## indium aluminum oxide (InAlO3) (#160)
PW91 results
bulk elastic modulus: 177 GPa

## HgF2 (mercuric fluoride) (#225)
PET-OMAD-S (machine-learned potential) results
bulk elastic modulus: 105 GPa
experiment: bulk modulus = 94.4 GPa (powder, high-pressure X-ray diffraction)

## TiTaAl2 intermetallic (#123)
PET-MAD-S 1.6 (machine-learned potential) results
bulk elastic modulus: 128 GPa

## L21 SnNi2Zr
DFT (PBEsol) results
bulk elastic modulus: 165 GPa

## LuCuS2 (P3m1)
DFT (PBEsol) results
bulk elastic modulus: 89 GPa

## D022 vanadium trialuminide
DFT (PBEsol) results
bulk elastic modulus: 128 GPa

## Ti4C3N (#221)
DFT (PBEsol) results
bulk elastic modulus: 279 GPa

## titanium tungsten germanide (TiWGe2) (#99)
DFT (r2SCAN) results
bulk elastic modulus: 169 GPa

## zinc-blende ZnSe (F-43m), +2% biaxial strain in the (111) plane
DFT (PBEsol) results
bulk elastic modulus: 58 GPa
experiment: unstrained ZnSe (zincblende, F-43m): bulk modulus = 62.4 GPa

## antifluorite beryllium carbide, under uniaxial strain of -0.8% in the [111] direction
DFT (PBEsol) results
bulk elastic modulus: 212 GPa

## GaBP2 (#160), under uniaxial strain of +4.5% in the [11-20] direction
DFT (PBEsol) results
bulk elastic modulus: 99 GPa

## zinc-blende Sn0.5Si0.5
PET-OMAD-S (machine-learned potential) results
bulk elastic modulus: 56 GPa

## NbTi3CN3 (#99)
DFT (PBEsol) results
bulk elastic modulus: 301 GPa

## potassium silver bromide (KAg3Br4) (#221)
PET-OMAD-S (machine-learned potential) results
bulk elastic modulus: 42 GPa

## PbF2 (Fm-3m), at 5 GPa
PET-OMAD-S (machine-learned potential) results
bulk elastic modulus: 95 GPa
experiment: PbF2 (Fm-3m): bulk modulus = 64 GPa (neutron diffraction under pressure)

## tantalum molybdenum nitride (Ta2MoN3) (#174)
DFT (PBEsol) results
bulk elastic modulus: 319 GPa

## Pt (platinum)
BLYP results
bulk elastic modulus: 199 GPa
experiment: bulk modulus = 278.3 GPa (fcc)

## W2MoN3 (P-6m2)
PET-MAD-S 1.6 (machine-learned potential) results
bulk elastic modulus: 320 GPa

## niobium ruthenium silicide (NbRuSi) (#216)
DFT (r2SCAN) results
bulk elastic modulus: 195 GPa

## niobium vanadium iron antimonide (NbVFe2Sb2) (#115)
PET-OMAD-S (machine-learned potential) results
bulk elastic modulus: 179 GPa

## fcc calcium
DFT (PBE) results
bulk elastic modulus: 18 GPa
experiment: bulk modulus = 17.6 GPa

## berndtite (tin disulfide) (#164)
PBE+D3(BJ) results
bulk elastic modulus: 36 GPa
experiment: bulk modulus = 29 GPa (berndtite, single crystal, linear P-V fit to 5 GPa, static compression)

## InI (indium(I) iodide) (#63), 1 GPa
PET-OMAD-S (machine-learned potential) results
bulk elastic modulus: 25 GPa

## ordered CoGe0.25Si0.75 (#146)
PET-OMAD-S (machine-learned potential) results
bulk elastic modulus: 214 GPa